{"formula": "AlGaMgO4", "sg": "R3m", "case": "neutral Al-on-Ga antisite, 28-atom cell", "xc": "PBE", "average outward displacement of the defect's nearest neighbors [Å]": -0.056, "max. displacement of host atoms [Å]": 0.065}
{"formula": "trigonal ZrHf2S2Se4", "sg": "P3m1, #156", "case": "substitutional As on the Se site (site 3 of 4), substitution level 1/16", "xc": "PBE", "remark": "doubtful: it includes the strain energy of another functional's geometry", "energy of substitution [eV]": 2.18}
{"formula": "rhombohedral ordered Ga0.5Al1.5O3", "sg": "R3, #146", "lab value": "Ga0.5Al1.5O3 (alloy, R-3c): band gap 7.88 eV (film, XPS energy-loss onset)", "xc": "GW (G0W0@PBE)", "calculated E_g [eV]": 7.36}
{"formula": "Cu2WP2Cl2", "case": "Nb substituting for W in a sheet, 1 in 4", "xc": "r²SCAN", "remark": "doubtful", "CBM depth below vacuum [eV]": 4.13}
{"formula": "(110) zinc-blende Sn0.5Ge0.5 surface", "case": "H-terminated 10.8 Å slab", "xc": "vdW-DF-cx", "CBM depth below vacuum [eV]": 4.02}
{"formula": "stannite CuZn2GaSe4", "sg": "I-42m", "xc": "PBEsol", "unit-cell parameter a [Å]": 5.614, "c-axis length [Å]": 11.18}
{"formula": "anhydrous sodium sulfate (V)", "xc": "HSE06@PBE", "calculated maximum bandgap in the neighbourhood of the Fermi energy [eV]": 6.737, "calculated occupied-unoccupied gap [eV]": 6.737}
{"formula": "trigonal SnZrSe3Te", "sg": "P3m1, #156", "case": "substitutional Bi on the Sn site, substitution level 1/4", "xc": "PBE+D3(BJ)", "electronic DOS in a window of about ±0.4 eV centered on the Fermi energy [states/eV per atom]": 0.256}
{"formula": "(010) monoclinic AlIn2PAs2 surface", "sg": "Cm, #8", "case": "4.2 Å thin film", "xc": "PBEsol+D3(BJ)", "ionization potential [eV]": 5.33}
{"formula": "tetragonal intermetallic Ru2Fe4CoNi5", "sg": "I4mm, #107", "xc": "PET-OMat-S (machine-learned potential)", "remark": "doubtful: the cell and its end members may not have kept one structure", "RuFe2Ni3–RuFe2Co3 mixing energy (P4/mmm endmembers as reference) [meV/atom]": -1.910}
{"formula": "monoclinic Sn2VS3Se3", "sg": "Cm, #8", "case": "sheet, thickness 1 layer", "xc": "LDA", "remark": "doubtful", "cleavage energy E_cl [J/m2]": 0.26}
{"formula": "(11-20) rhombohedral Li2Na2TeSe surface", "sg": "R3m, #160", "case": "7.1 Å thin film", "xc": "HSE06@PBE", "calculated E_g [eV]": 2.95}
{"formula": "triclinic In3GaAl2N6 (indium gallium aluminum nitride)", "sg": "P1, #1", "xc": "HSE06@PBE", "calculated maximum bandgap in the neighbourhood of the Fermi energy [eV]": 2.024, "calculated occupied-unoccupied gap [eV]": 2.024}
{"formula": "(100) PbFCl-type zirconium oxysulfide surface", "case": "9.0 Å thin film", "xc": "LDA", "ionization potential [eV]": 6.31}
{"formula": "trigonal ordered In0.5Al0.5Sb", "sg": "P3m1, #156", "xc": "HSE06@PBE", "calculated E_g [eV]": 1.09}
{"formula": "α-NaVO3", "sg": "C2/c", "lab value": "band gap 3.1 eV (powder, 295 K, diffuse reflectance)", "xc": "PBEsol", "calculated E_g [eV]": 3.27}